Calculations on Ni3 Pb4 Pd1 Pt4 (Cm) with SOGGA yield a density of states within about 0.4 eV of the Fermi level of 0.802 states/eV per atom.

With DFT (r2SCAN), we obtain for Ca1 O4 Se1 (I41/a) (using the CaMoO4 cell parameters) an electron effective mass of 0.54 electron masses.

With evGW0@r²SCAN, we obtain for Ba1 Ge1 K2 S1 Se3 (P1) (using the BaAg2GeSSe3 cell parameters) a calculated smallest direct gap of 3.215 eV.

Calculations on C2H6N4O2 (P21/c) with DFT-LDA yield a calculated band gap of 2.8 eV.

Calculations on Ce1 H1 I2 (P63/mmc) with r²SCAN+D3(BJ) yield a density of states within about 0.2 eV of the Fermi level of 2.893 states/eV per atom, a spin polarisation near the Fermi level of 100 % and a largest spin moment on one atom of 0.929 μB.

Calculations on F1 O4 P1 W1 (C2/c) (+2% (001) biaxial strain) with r²SCAN-L yield a calculated band gap of 0.0 eV.

Calculations on Nb3Ta2W3 (Immm) with hybrid DFT (HSE06) yield a calculated band gap of 0.0 eV.

With DFT-LDA, we obtain for Au5 Ni4 (I4/mmm) a density of states within about 0.2 eV of the Fermi level of 1.284 states/eV per atom and a largest spin moment on one atom of 0.142 μB.

Calculations on As4 Sn3 (P-43m) with PBEsol+D3 yield a calculated smallest direct gap of 0.681 eV.

Calculations on B4 Cr2 Nb1 (Immm) with DFT (r2SCAN) yield a volume of 9 Å³ per atom.

Calculations on Sn3Ge3Cl16 (P1) with r²SCAN+rVV10 yield a hole mass (harmonic mean over directions) of 1.312 m_e.

With mBEEF, we obtain for Ba1 Pb5 (P6/mmm) (using the BaSn5 cell parameters) a calculated band gap of 0.0 eV.

With r²SCANh, we obtain for Ag3PO4 (I-42m) a calculated band gap of 1.3 eV.

Calculations on Re2 S1 Sn2 Te7 (P3m1) with r²SCAN+rVV10 yield a density of 7.711 g/cm³, a mean distance to the nearest neighbour of 2.785 Å, a lattice constant a of 3.791 Å, a lattice constant c of 26.56 Å and a mean distance from the Sn site to its first shell of neighbours of 2.904 Å.

Calculations on Ga1 Mn1 Ru2 (R-3m) ((10-10) biaxial strain, ε_∥ = +1.5%, ε_⊥ = 0) with HSE12s yield a density of states within about 0.4 eV of the Fermi level of 0.453 states/eV per atom and a largest spin moment on one atom of 4.138 μB.

Calculations on ordered Mg0.5Cd0.5O (P4/mmm) with DFT (PBEsol) yield a shear modulus (Hill average) of 70.57 GPa, a Young's modulus (Hill average) of 183.1 GPa, an elastic constant C11 of 250.2 GPa, an elastic constant C12 of 96.92 GPa and an elastic constant C13 of 105.4 GPa.

Calculations on Cr1 F6 Ga1 (P3) with DFT (PBEsol) yield a largest spin moment on one atom of 2.711 μB and an energy relative to the R-3 order of -1.291 meV/atom.

With r²SCAN-L, we obtain for In2Ga2AsSb3 (R-3m) (-1.5% uniaxial strain along [0001]) (remark: doubtful) a density of states within about 0.2 eV of the Fermi level of 0.604 states/eV per atom.

Calculations on Al1 C2 Hf4 Se1 (P-6m2) with SG4 yield a volume of 16 Å³ per atom.

With DFT (r2SCAN), we obtain for ordered Si0.5Ge0.2Sn0.3 (Imm2) a formation energy of 0.1 eV per atom.

Calculations on Hg2CdSeTe2 (P3m1) with vdW-DF3-opt2 yield a bulk modulus of 41 GPa.

Calculations on Al3 S4 (Cmmm) with hybrid DFT (HSE06) yield a calculated band gap of 0.0 eV.

Calculations on C1 N2 Nb2 Ta1 (P-3m1) with MACE-MPA-0 (machine-learned potential) yield a volume of 11 Å³ per atom.

Calculations on Pd1 Sc2 Zr1 (P4/mmm) with hybrid DFT (HSE06) yield a calculated band gap of 0.0 eV.

With mBEEF, we obtain for Pd8 Sc1 (I4/mmm) a formation energy of -0.4 eV per atom.

With EAM (force field), we obtain for CoPt2Ni8 (C2/m) (+1% biaxial strain in the (010) plane, other dimensions held) an energy relative to the unstrained cell of 2.772 meV/atom and a mean in-plane stress, positive in tension of 3.825 GPa.

With PET-MAD-S 1.6 (machine-learned potential), we obtain for N4 Sr2 Ti1 Zr1 (P4mm) an elastic constant C44 of 61.64 GPa and a Poisson's ratio (Hill average) of 0.339.

Calculations on anti-rutile Ti2N (-2.4% (100) biaxial strain) with DFT (PBEsol) yield a volume of 12 Å³ per atom. Measurements on unstrained Ti2N (P42/mnm) find a volume of 12.37 Å³/atom (diffraction).

Calculations on Cl6 K1 Ni1 Rh1 (P-31m) with vdW-DF-cx yield a magnetic moment of 0.2 μB per atom.

Calculations on Bi2 Cl1 La1 O4 (P4/mmm) (+1% (001) biaxial strain) with DFT (r2SCAN) yield a hole mass (harmonic mean over directions) of 1.107 m_e, a median energy of the optical transitions of 6.614 eV, an energy relative to the unstrained cell of 2.148 meV/atom and a mean in-plane stress, positive in tension of 2.121 GPa.

Calculations on Hf3 N6 Sc2 Y1 (C2/m) with BEEF-vdW (remark: doubtful: it includes the strain energy of another functional's geometry) yield a formation energy of -1.8 eV per atom.

With DFT (r2SCAN), we obtain for Na1 O6 Pb1 Ti2 (C2/c) a lattice constant a of 10.48 Å, a lattice constant b of 9.904 Å, a lattice constant c of 6.230 Å, a density of 4.658 g/cm³, a mean distance to the nearest neighbour of 1.910 Å and a β of the conventional cell of 111.5 °.